Task: estimate the DFT-PBE result for NbGe3 (space group Pm-3n).
Answer: electronic DOS in a window of about ±0.2 eV centered on the Fermi energy 1.108 states/eV per atom

Q: What does rev-vdW-DF2 give for Ge4SSe3 (space group Pm) (+1% uniaxial strain along [001], other dimensions held)?
A: The conduction-band effective mass is 0.25 mₑ.

Task: estimate the LAK result for ferruccite (NaBF4).
Answer: conduction-band effective mass 0.62 mₑ

Task: estimate the DFT-r2SCAN result for spinel Y2CdS4 (space group Fd-3m) (-0.5% biaxial strain in the (001) plane).
Answer: ε_s 12.9

Task: estimate the DFT (LDA) result for rutile-type SiO2.
Answer: atomic volume 7.7 Å³ per atom
Measurements on SiO2 (P42/mnm) find a volume of 7.75 Å³/atom (diffraction).

Q: What does optB86b-vdW give for Mo2S2SeTe (space group P3m1) (remark: doubtful: it includes the strain energy of another functional's geometry)?
A: The E_form is -0.71 eV atom⁻¹.

Task: estimate the PBE0@PBE result for Mg4PI5 (space group P-62m).
Answer: calculated lowest direct bandgap 2.857 eV

Q: What does MACE-MPA-0 (machine-learned potential) give for PX-phase PbTiO3 (-2.25% biaxial strain in the (110) plane, other dimensions held)?
A: The total energy per atom referenced to zero strain is 8.091 meV/atom and the mean biaxial stress (tension positive) is -3.938 GPa.

Q: What does MACE-MPA-0 (machine-learned potential) give for KScZr2O6 (space group Amm2)?
A: The bulk elastic modulus is 121 GPa.

Task: estimate the PBE+D3 result for Al2AsBi (space group P3m1).
Answer: E_form -0.13 eV atom⁻¹

Q: What does PET-OMat-S (machine-learned potential) give for PtCuAl3 (space group I4mm) (remark: without LO-TO splitting)?
A: The highest phonon wavenumber at q = 0 (without LO–TO splitting) is 303 cm-1.

Q: What does DFT-PBEsol give for 4H-SiC (started as P63mc (form 1)) (remark: without LO-TO splitting)?
A: The highest phonon wavenumber at q = 0 (without LO–TO splitting) is 908 cm-1.
Measurements on SiC (3-layer polytype, F-43m) find a highest zone-centre phonon of 795 cm⁻¹ (Raman).

Q: What does DFT-PBE give for TaMo (space group Cmmm) (+1.5% biaxial strain in the (100) plane)?
A: The lattice parameter along the a axis is 3.197 Å, the b-axis length is 4.730 Å, the c lattice constant is 4.548 Å, the volumetric mass density is 13.37 g/cm^3, the mean nearest-neighbour distance is 2.779 Å and the minimum distance from Mo to its nearest neighbors is 2.779 Å.

Q: What does DFT-PBEsol give for Mg8S7Se (space group P3m1)?
A: The atomic volume is 23.0 Å³ per atom.

Task: estimate the GFN1-xTB (tight binding) result for SiGe (space group Pmma) (+3.6% uniaxial strain along [001], other dimensions held).
Answer: lowest optical-branch frequency at the BZ center (negative for an imaginary mode) 89.97 cm-1

Q: What does DFT-r2SCAN give for LiIn (space group Fd-3m)?
A: The atomic volume is 19.9 Å³ per atom.
When it is measured, the volume is 19.53 Å³/atom (diffraction).